[r2SCAN] Mo₂Zn₃O₉ (P2₁/m), substitutional Cd impurity at the Mo site (site 2 of 2), 1 in 4: computed widest gap near the Fermi level = 1.849 eV, computed gap between filled and empty levels = 0.287 eV
[HSE06] Li4OBr2 (I4/mmm), Zn substituting for Li (10-fold site), 1 in 36: computed widest gap near the Fermi level = 3.879 eV, computed gap between filled and empty levels = 0.944 eV, net spin moment of the cell = 1 μB, largest spin moment on one atom = 0.190 μB
[GAM] Sn₂GeSi₃N₈ (R3m): computed widest gap near the Fermi level = 1.614 eV, computed gap between filled and empty levels = 1.614 eV
[PBEsol] HgLi₂SiSe₄ (I4̄2m), neutral vacancy on the Se sublattice, 32-atom cell: computed widest gap near the Fermi level = 1.133 eV, computed gap between filled and empty levels = 1.133 eV
[HSE06] ZnN₆ (P1): computed widest gap near the Fermi level = 5.009 eV, computed gap between filled and empty levels = 5.009 eV
[HSE06] SrTa2V2O11 (Cm): computed widest gap near the Fermi level = 4.260 eV, computed gap between filled and empty levels = 4.260 eV
[HSE06] MnTiO₄ (P2₁/c), substitutional P impurity at the O site (next to 1 Mn and 2 Ti), 1 in 24: computed widest gap near the Fermi level = 2.459 eV, computed gap between filled and empty levels = 2.459 eV, net spin moment of the cell = 1 μB, largest spin moment on one atom = 3.477 μB
[vdW-DF3-opt1] GeS₂ (germanium(IV) sulfide) (I4̄2d), substitutional Si impurity at the Ge site, 1 in 16: computed widest gap near the Fermi level = 2.174 eV, computed gap between filled and empty levels = 2.174 eV [lab value: undoped GeS2 (phase not stated): band gap 3.4 eV]
[PBEsol] AgLaFr₂Br₆ (Fm3̄m), neutral vacancy on the Br sublattice, 40-atom cell: computed widest gap near the Fermi level = 1.326 eV, computed gap between filled and empty levels = 0.447 eV
[DD-RSH-CAM] tetragonal SrTiO3 (I4/mcm): computed widest gap near the Fermi level = 4.220 eV, computed gap between filled and empty levels = 4.220 eV [lab value: band gap 3.22 eV (perovskite, single crystal, 8 K, photoluminescence)]
[RS-DDH] RhF3 (Fd-3m), O substituting for F, 4.17% O: computed widest gap near the Fermi level = 3.488 eV, computed gap between filled and empty levels = 3.488 eV, net spin moment of the cell = 1 μB, largest spin moment on one atom = 0.578 μB
[HSE06] Cd8S5SeTe2 (Pmm2): computed widest gap near the Fermi level = 1.397 eV, computed gap between filled and empty levels = 1.397 eV
[HSE06+D3(BJ)] Pt₂HfSe₃Te₃ (Cm): computed widest gap near the Fermi level = 0.314 eV, computed gap between filled and empty levels = 0.314 eV
[PBE0] Al₂Ag₂STe₃ (C2): computed widest gap near the Fermi level = 2.813 eV, computed gap between filled and empty levels = 2.813 eV
[rSCAN] Pb₂SrO₂Cl₂ (C2/m), neutral vacancy on the Pb sublattice, 28-atom cell: computed widest gap near the Fermi level = 2.003 eV, computed gap between filled and empty levels = 0.951 eV
[HISS] ilmenite-type zinc metatitanate (R3̄), substitutional Ni impurity at the Zn site, 12.5% Ni: computed widest gap near the Fermi level = 5.446 eV, computed gap between filled and empty levels = 5.446 eV, net spin moment of the cell = 2 μB, largest spin moment on one atom = 1.774 μB [lab value: undoped ZnTiO3 (R-3): band gap 3.1 eV]
[HSE06] orthorhombic BeSiN2 (Pna21), Sn substituting for Si, 1 in 8 (remark: doubtful: the cell isn't fully relaxed): computed widest gap near the Fermi level = 6.232 eV, computed gap between filled and empty levels = 6.232 eV
[HSE06] AlInAg₂Te₄ (I4̄), substitutional Pb impurity at the In site, 1 in 5: computed widest gap near the Fermi level = 0.751 eV, net spin moment of the cell = 1 μB, largest spin moment on one atom = 0.144 μB
[DD-RSH-CAM] delta-lithium metaaluminate, substitutional Cd impurity at the Al site, 1 in 10: computed widest gap near the Fermi level = 5.956 eV, computed gap between filled and empty levels = 2.642 eV, net spin moment of the cell = 1 μB, largest spin moment on one atom = 0.318 μB
[DD-RSH-CAM] Ca₃AsClBr₂ (P4/mmm), neutral As-on-Cl antisite defect, 28-atom cell (remark: doubtful): computed widest gap near the Fermi level = 1.246 eV
[HSE12] HfAg₂Cs₂Se₄ (C222), neutral vacancy on the Hf sublattice, 36-atom cell: computed widest gap near the Fermi level = 1.736 eV, computed gap between filled and empty levels = 0.875 eV, net spin moment of the cell = 2 μB, largest spin moment on one atom = 0.339 μB
[r2SCAN] SnSi₃O₈ (C2), neutral vacancy on the Si sublattice (site 1 of 2), 24-atom cell: computed widest gap near the Fermi level = 2.092 eV, computed gap between filled and empty levels = 1.203 eV
[HSE06] InGaAlP3 (P21): computed widest gap near the Fermi level = 2.219 eV, computed gap between filled and empty levels = 2.219 eV
[EV93] Ge9Si5 (Imm2): computed widest gap near the Fermi level = 0.696 eV, computed gap between filled and empty levels = 0.696 eV